DFT results

We ran HISS on rhombohedral InGa3AlN5 (R3m) (+1.6% biaxial strain in the (0001) plane) and found that its computed min. direct gap is 2.849 eV, its E_strain is 8.177 meV/atom and its average of the two in-plane principal stresses (tension taken as positive) is 6.809 GPa.
We ran PBE0+SOC on monoclinic InAl3Sb4 (Cm) and found that its computed min. direct gap is 2.047 eV.
When Al2BPAs2 (P3m1) (at 3 GPa) is calculated with LDA, the computed min. direct gap is 0.466 eV.
When tetragonal ZnGa2SnN4 (I-42m) (on the lattice of ZnGa2GeN4) is calculated with SCAN+rVV10, the computed min. direct gap is 1.400 eV.
We ran TPSSh on rhombohedral RbLi2YCl6 (R-3) (+3.6% shear strain between [0001] and [1-100]) and found that its computed min. direct gap is 6.476 eV.
We ran HSE06 on monoclinic K2CdBr2Cl2 (C2/m) (-2.25% biaxial strain in the (001) plane) and found that its computed min. direct gap is 4.769 eV, its E_strain is 2.447 meV/atom and its average of the two in-plane principal stresses (tension taken as positive) is -0.561 GPa.
When hexagonal Kr (P63/mmc) (at 2 GPa) is calculated with HSE06+D3, the computed min. direct gap is 8.850 eV. Measurements on Kr (Fm-3m) at ambient pressure find a band gap of 11.59 eV.
When PbCdBr2I2 (C2/m) is calculated with HISS, the computed min. direct gap is 4.012 eV.
We ran DD-r2SCANH on Mg3ZnO4 (Cmmm) (at 8 GPa) and found that its computed min. direct gap is 7.323 eV.
We ran DD-PBE0 on tetragonal BaZrN2 (P4/nmm) (at 4 GPa) and found that its computed min. direct gap is 2.000 eV. In the lab, BaZrN2 (P4/nmm) at ambient pressure shows a smallest direct gap of 1.99 eV (298 K, diffuse reflectance).
We ran HISS on trigonal CaInGeH (P3m1) and found that its computed min. direct gap is 1.886 eV, its hole effective mass (harmonic mean over directions) is 0.320 m_0, its GH is 32.72 GPa, its E_Hill is 79.61 GPa, its c11 is 124.9 GPa and its c12 is 41.00 GPa.
When Ag2HgGeSe2Te2 (Fmm2) (on the lattice of Ag2HgSnSe2Te2) is calculated with HISS, the computed min. direct gap is 0.486 eV.